First-principles data

[r2SCAN] spinel cobalt rhodium oxide: largest atomic moment = 2.38 μB, magnetisation = 0.00 T, lead of parallel spins over the best other order = -10 meV per magnetic atom; vs experimental value: ordered moment = 3.11 μB (for Co, at 4 K, by neutron diffraction, on a powder)
[r2SCAN] LuTiGe (space group P4/nmm): largest atomic moment = 0.69 μB, magnetisation = 0.10 T, size of the spin polarisation at Fermi level = 33 %, lead of parallel spins over the best other order = 13 meV per magnetic atom
[r2SCAN] ZrMn6Pb2Sn2P2 (space group P6/mmm): largest atomic moment = 3.89 μB, magnetisation = 0.00 T, size of the spin polarisation at Fermi level = 0.0 %, lead of parallel spins over the best other order = -24 meV per magnetic atom
[r2SCAN] FeGe2As (space group I212121): largest atomic moment = 3.06 μB, magnetisation = 0.00 T, size of the spin polarisation at Fermi level = 0.0 %, lead of parallel spins over the best other order = -21 meV per magnetic atom
[r²SCAN+U] double perovskite CaMnTi2O6 (space group P42mc): largest atomic moment = 4.21 μB, magnetisation = 0.00 T, lead of parallel spins over the best other order = -5 meV per magnetic atom
[PBE] Cu6Fe2SnS8 (space group P-4m2): largest atomic moment = 2.57 μB, magnetisation = 0.00 T
[PBE] AuUSe (space group I4/mmm): largest atomic moment = 2.43 μB, magnetisation = 0.51 T, size of the spin polarisation at Fermi level = 86 %, lead of parallel spins over the best other order = 37 meV per magnetic atom
[r2SCAN] LaMnRuO6 (space group P4/nmm): largest atomic moment = 2.19 μB, magnetisation = 0.00 T
[r²SCAN+U] Fe2Ti2O7 (space group Cm): largest atomic moment = 3.88 μB, magnetisation = 0.00 T, lead of parallel spins over the best other order = -156.4 meV per magnetic atom
[r2SCAN] Mn2BiSb (space group P-6m2): largest atomic moment = 4.02 μB, magnetisation = 0.98 T, size of the spin polarisation at Fermi level = 9 %, lead of parallel spins over the best other order = 48 meV per magnetic atom
[PBE] LaCo2Ni3 (space group P6/mmm): largest atomic moment = 1.43 μB, magnetisation = 0.51 T, size of the spin polarisation at Fermi level = 79 %, lead of parallel spins over the best other order = 43 meV per magnetic atom
[r2SCAN] Mn3Ru3GeAs2 (space group P-62m): largest atomic moment = 3.90 μB, magnetisation = 1.17 T, size of the spin polarisation at Fermi level = 11 %, lead of parallel spins over the best other order = 44 meV per magnetic atom